Simulation summary

formula & space group & case & method & remark & result & measured \\
\hline
MnFe2ZnN & P4/mmm & +1% biaxial strain in the (110) plane & DFT-PBEsol & - & V/N 10.3 Å^3/atom & - \\
Ga2InN3 & Imm2, orthorhombic & under biaxial strain of +2% in the (100) plane & DFT-HSE06 & - & computed minimum direct energy gap 1.599 eV & - \\
Pt2TaS3Se3 & P3m1, trigonal & ε_[1-100] = -1.6%, uniaxial & HSE12s & - & density of states within about 0.2 eV of the Fermi energy 0.194 states/eV per atom & - \\
GaAg2BS4 & I-4, tetragonal & - & DFT (LDA) & - & me* 0.19 mₑ & - \\
Au2Ag2In3Sn5 & Fmm2 & - & PET-MAD-S 1.6 (machine-learned potential) & - & transverse acoustic velocity vT in polycrystalline form 1.015 km/s; Debye temperature ΘD from the average sound velocity 117.6 K & - \\
Rh2VMg & P4/mmm, tetragonal & - & DFT-PBEsol & - & E_f -0.44 eV/atom & - \\
ordered Ca0.25Sr0.75S & P4/mmm, tetragonal & - & DFT (LDA) & - & lowest zone-center optical phonon frequency (negative if imaginary) 63.41 cm⁻¹ & - \\
Nb8Sn & Fmmm & - & SevenNet-l3i5 (machine-learned potential) & without LO-TO splitting & maximum zone-center phonon frequency (no LO-TO splitting) 193 cm⁻¹ & - \\
Al4Zn3La2Ag & P-4m2, tetragonal & - & DFT-PBEsol & - & incompressibility 81 GPa & - \\
WSSe & Cm, monoclinic & - & r²SCAN+D3(BJ) & - & computed energy gap 1.12 eV & WSSe (P3m1): optical gap 1.9 eV (film, 1 layer, 0 K, photoluminescence) \\
CrB-type YSi & - & - & OFR2 & - & V/N 21.3 Å^3/atom & - \\
TiO2(B) & - & ε_[010] = +0.5%, uniaxial & DFT-PBEsol & - & strain energy per atom 0.225 meV per atom; longitudinal stress in uniaxial tension (+) or compression (−) 1.214 GPa & - \\
Ba3SeTe2 & Immm, orthorhombic & - & DFT-PBEsol & - & incompressibility 34 GPa & - \\
TaAsO5 & P4/nmm, tetragonal & - & DFT-r2SCAN & doubtful: two programs disagree under PBEsol & ⟨dNN⟩ 1.719 Å; shortest O–X distance (X in the first shell) 1.672 Å; longest O–neighbour distance in the first coordination sphere 2.127 Å & - \\
NaRbZnS2 & P3m1 & - & DFT-r2SCAN & doubtful & hole effective mass (harmonic mean over directions) 1.531 mₑ & - \\
Ga2Te5 & I4/m & -2.4% uniaxial strain along [001] & TASK & - & computed energy gap 1.74 eV & Ga2Te5 (I4/m): smallest direct gap 1.36 eV (film, optical absorption corrected for scattering) \\